Calculated properties

Formula	Space group	System	Theory	Result	lab value
trigonal Hf2ZrSe4Te2	P3m1, trigonal	-	r²SCAN+rVV10	lattice constant a 3.826 Å; lattice constant c 19.29 Å; density 6.923 g/cm³; mean distance to the nearest neighbour 2.723 Å; shortest distance from Te to its first shell of neighbours 2.880 Å; longest distance from Te to its first shell of neighbours 2.904 Å	-
hexagonal CaPtAl	P-62m, hexagonal	-	PBEsol	lattice constant a 6.828 Å; lattice constant c 4.301 Å; density 7.520 g/cm³; mean distance to the nearest neighbour 2.733 Å	-
tetragonal TaNO	I41md, tetragonal	-3% biaxial strain in the (001) plane	r²SCAN	lattice constant a 3.796 Å; lattice constant c 10.78 Å; density 9.022 g/cm³; mean distance to the nearest neighbour 1.949 Å; shortest distance from O to its first shell of neighbours 1.929 Å; longest distance from O to its first shell of neighbours 1.929 Å	-
Ti2CdC MAX phase	-	-	r²SCAN	lattice constant a 3.087 Å; lattice constant c 14.46 Å; density 6.128 g/cm³; mean distance to the nearest neighbour 2.347 Å	a = 3.1, c = 14.41 Å (MAX phase)
monoclinic Cu2InGaSe2Te2	C2, monoclinic	-3% biaxial strain in the (001) plane	r²SCAN	lattice constant a 8.128 Å; lattice constant b 11.45 Å; lattice constant c 5.907 Å; density 6.013 g/cm³; mean distance to the nearest neighbour 2.471 Å; shortest distance from Se to its first shell of neighbours 2.404 Å	-
cubic Mo3Ir	Pm-3n, cubic	at 7.5 GPa	r²SCAN	lattice constant a 4.927 Å; density 13.33 g/cm³; mean distance to the nearest neighbour 2.536 Å; shortest distance from Ir to its first shell of neighbours 2.754 Å; longest distance from Ir to its first shell of neighbours 2.754 Å; change in volume -2.355 %	Mo3Ir (A15, Pm-3n) at ambient pressure: a = 4.968 Å
wurtzite GaAs	P63mc, hexagonal	-	PBEsol	lattice constant a 3.991 Å; lattice constant c 6.580 Å; density 5.292 g/cm³; mean distance to the nearest neighbour 2.449 Å; mean distance from As to its 4 nearest neighbours 2.452 Å	a = 3.989, c = 6.564 Å (powder); GaAs (cubic, F-43m): density = 5.32 g/cm³ (298 K)
tetragonal LaAg5F8	I-4m2, tetragonal	-	HSE06	lattice constant a 7.665 Å; lattice constant c 7.551 Å; density 6.215 g/cm³; mean distance to the nearest neighbour 2.407 Å	-
rhombohedral CdZn3S2Te2	R3m, rhombohedral	-	r²SCAN	lattice constant a 4.131 Å; lattice constant c 41.14 Å; density 5.146 g/cm³; mean distance to the nearest neighbour 2.466 Å	-
tetragonal HfV3P2	I4mm, tetragonal	+0.75% biaxial strain in the (110) plane	r²SCAN	lattice constant a 3.559 Å; lattice constant c 13.37 Å; density 7.712 g/cm³; mean distance to the nearest neighbour 2.509 Å; shortest distance from Hf to its first shell of neighbours 2.528 Å; longest distance from Hf to its first shell of neighbours 2.609 Å	-
triclinic Se5S3	P1, triclinic	-	HSE06+D3	lattice constant a 5.557 Å; lattice constant b 7.174 Å; lattice constant c 7.143 Å; density 3.365 g/cm³; mean distance to the nearest neighbour 2.164 Å; shortest distance from S to its first shell of neighbours 2.139 Å	-
Heusler TiNi2Sn	-	-	r²SCAN	lattice constant a 6.067 Å; density 8.448 g/cm³; mean distance to the nearest neighbour 2.627 Å	a = 6.089 Å (AlCu2Mn type, powder), density = 8.35 g/cm³ (AlCu2Mn type, powder, X-ray density)